DFT results

Q: What does r2SCAN+U give for CeSrNaF₆ [P3, #143]?
A: The magnetic moment is 0.00 μB/atom.

Task: estimate the r²SCAN result for AgPdBa₆ [P-31c, #163].
Answer: magnetic moment 0.04 μB/atom

Task: estimate the r²SCAN result for Hf4MnIn3 [P4/mmm].
Answer: magnetic moment 0.27 μB/atom

Task: estimate the r²SCAN result for Ir₄RhNi [P4/mmm, #123].
Answer: magnetic moment 0.00 μB/atom

Task: estimate the r²SCAN result for Pt₂PdCr [P4/mmm, #123].
Answer: magnetic moment 0.00 μB/atom

Q: What does r2SCAN+rVV10 give for Bi₃Ba₆O₂ [I4/mmm, #139]?
A: The magnetic moment is 0.00 μB/atom.

Task: estimate the r2SCAN+rVV10 result for Cs2ReO2Cl4 [I4/mmm].
Answer: magnetic moment 0.00 μB/atom

Task: estimate the r2SCAN+U result for FeV(PO4)2(OH)2 [P-1].
Answer: magnetic moment 0.00 μB/atom

Task: estimate the r²SCAN result for BaFeSi3 [I4mm].
Answer: magnetic moment 0.40 μB/atom

Task: estimate the r²SCAN result for Co₅CaP₃ [Cmcm, #63].
Answer: magnetic moment 0.00 μB/atom

Q: What does r2SCAN+rVV10 give for Cr₂Te₃ (dichromium tritelluride) [R-3, #148]?
A: The magnetic moment is 1.21 μB/atom.
Experiment gives Cr2Te3 (P-31c) a net moment of 0.8 μB/atom (from magnetisation measurements).

Task: estimate the r²SCAN result for TiLiTe₂ [P-3m1, #164].
Answer: magnetic moment 0.25 μB/atom

Q: What does r2SCAN+U give for UCs₂OBr₅ [I4mm, #107]?
A: The magnetic moment is 0.00 μB/atom.

Q: What does r²SCAN give for Ti₃CrS₆ [R-3, #148]?
A: The magnetic moment is 0.00 μB/atom.
Experimentally, Ti3CrS6 (phase not stated) has a saturation moment per atom of 0.073 μB (saturation moment, per intercalated metal atom).

Task: estimate the r²SCAN result for SnCo₂Sc₈ [C2/m, #12].
Answer: magnetic moment 0.00 μB/atom

Q: What does r²SCAN give for Pd₃MnSb [P4/mmm, #123]?
A: The magnetic moment is 0.85 μB/atom.